Within DFT (r2SCAN), tetragonal TlCuMnS2 (I-4m2) is found to have a calculated E_gap of 1.37 eV.
monoclinic KCaSiO3(OH) (P2_1) was studied in hybrid DFT (HSE06), where its calculated E_gap equals 6.19 eV.
Within hybrid DFT (HSE06), perovskite strontium ferrate(IV) is found to have a calculated E_gap of 0.00 eV. In the lab, SrFeO3 (Pm-3m) shows a band gap of 0.0 eV (film, ellipsometry).
Within r²SCANh, tetragonal Bi2NiO6 (P4_2/mnm) is found to have a calculated E_gap of 0.47 eV.
monoclinic NH4HCO2 (Pc) was studied in hybrid DFT (HSE06), where its calculated E_gap equals 6.39 eV.
Within GW (G0W0@r²SCAN), monoclinic Zn2Si2As3P (C2) is found to have a calculated E_gap of 1.96 eV.
Within r²SCAN+D4, monoclinic Ge3SbTe6 (P2_1/m) is found to have a calculated E_gap of 0.00 eV.
orthorhombic K2PtAs2 (Cmcm) was studied in hybrid DFT (HSE06), where its calculated E_gap equals 0.97 eV.
Within hybrid DFT (HSE06), Rb2HfF6 (P-3m1) is found to have a calculated E_gap of 9.54 eV.
Within hybrid DFT (HSE06), orthorhombic Ba2NbO3N (Cmcm) is found to have a calculated E_gap of 1.51 eV.
Within GW (G0W0@HSE06), orthorhombic Ca2BiF (Cmcm) is found to have a calculated E_gap of 1.51 eV.
tetragonal Cr3GeN (P-42_1m) was studied in DFT (r2SCAN), where its calculated E_gap equals 0.00 eV.
Within hybrid DFT (HSE06), orthorhombic yttrium(III) fluoride (Pnma) is found to have a calculated E_gap of 10.26 eV.
tetragonal MgAs2 (I4_122) was studied in DFT (r2SCAN), where its calculated E_gap equals 1.18 eV.
Within hybrid DFT (HSE06), trigonal LiCdVF6 (P-31c) is found to have a calculated E_gap of 3.70 eV.
Within DFT (r2SCAN), cubic CaY6S8 (Fm-3m) is found to have a calculated E_gap of 0.00 eV.
orthorhombic Hf3CoN (Cmcm) was studied in DFT (r2SCAN), where its calculated E_gap equals 0.00 eV.
Within hybrid DFT (HSE06), orthorhombic AlPSe4 (I222) is found to have a calculated E_gap of 2.86 eV.
Within hybrid DFT (HSE06), anti-K2NiF4-type K4OBr2 is found to have a calculated E_gap of 2.20 eV.
hexagonal Ti3Co2Ga3 (P-62m) was studied in DFT (r2SCAN), where its calculated E_gap equals 0.00 eV.
monoclinic SrAlSiN3 (P2_1) was studied in DFT (r2SCAN), where its calculated E_gap equals 3.88 eV.
Within DFT (r2SCAN), orthorhombic Mn5Ge (Cmmm) (spin polarization neglected) is found to have a calculated E_gap of 0.00 eV.
Within rev-vdW-DF2, monoclinic zirconium triselenide (P2_1/m) is found to have a calculated E_gap of 0.07 eV. Experiment gives it an optical gap of 1.25 eV (ZrSe3 type).
Within hybrid DFT (HSE06), monoclinic Be2Si2AsP3 (C2) is found to have a calculated E_gap of 1.66 eV.
Within BEEF-vdW, Zr4Ir (I4/m) is found to have a calculated E_gap of 0.00 eV.
tetragonal CdBeGe2N4 (I-4) was studied in DFT (r2SCAN), where its calculated E_gap equals 2.16 eV.
trigonal BaAl2Ge2 (P-3m1) was studied in DFT (r2SCAN), where its calculated E_gap equals 0.00 eV.
Within DFT (r2SCAN), orthorhombic BeSiAsP (I2_12_12_1) is found to have a calculated E_gap of 1.16 eV.
orthorhombic Ti3AsN (Cmcm) was studied in DFT (r2SCAN), where its calculated E_gap equals 0.00 eV.
BaSrY4O8 (Pmc21) was studied in hybrid DFT (HSE06), where its calculated E_gap equals 4.98 eV.
Within hybrid DFT (HSE06), B1 rubidium iodide is found to have a calculated E_gap of 4.84 eV. Experiment gives it a band gap of 6.37 eV.
LiB6C (Amm2) was studied in hybrid DFT (HSE06), where its calculated E_gap equals 2.05 eV.